Calculated properties

We ran r2SCAN on hexagonal Ti₃Co₃Ge₂Si (P6̄) and found that its unit cell dimension a is 6.057 Å, its c-axis lattice parameter is 3.750 Å, its density ρ is 6.883 g/cm3, its mean nearest-neighbour distance is 2.405 Å, its min. Si–1NN distance is 2.295 Å and its longest Si bond length in the first coordination shell is 2.569 Å.

When rhombohedral Sb₂B₃N₅ (R3m) is calculated with PBEsol, the unit cell dimension a is 2.838 Å, the c-axis lattice parameter is 40.61 Å, the density ρ is 6.084 g/cm3, the mean nearest-neighbour distance is 1.723 Å, the min. B–1NN distance is 1.500 Å and the longest B bond length in the first coordination shell is 1.716 Å.

Measurements on MgSO4 (Cmcm) find a = 5.169, b = 7.868, c = 6.467 Å (4 K, diffraction, on the paper's own axes) and a density of 2.93 g/cm³. When alpha-magnesium sulfate is calculated with PBEsol, the unit cell dimension a is 5.172 Å, the unit cell dimension b is 7.910 Å, the c-axis lattice parameter is 6.480 Å, the density ρ is 3.016 g/cm3, the mean nearest-neighbour distance is 1.567 Å and the min. O–1NN distance is 1.460 Å.

When tetragonal ErRuNiSi₂ (erbium ruthenium nickel silicide) (I4̄m2) is calculated with PBE, the unit cell dimension a is 3.969 Å, the c-axis lattice parameter is 10.04 Å, the density ρ is 8.044 g/cm3 and the mean nearest-neighbour distance is 2.496 Å.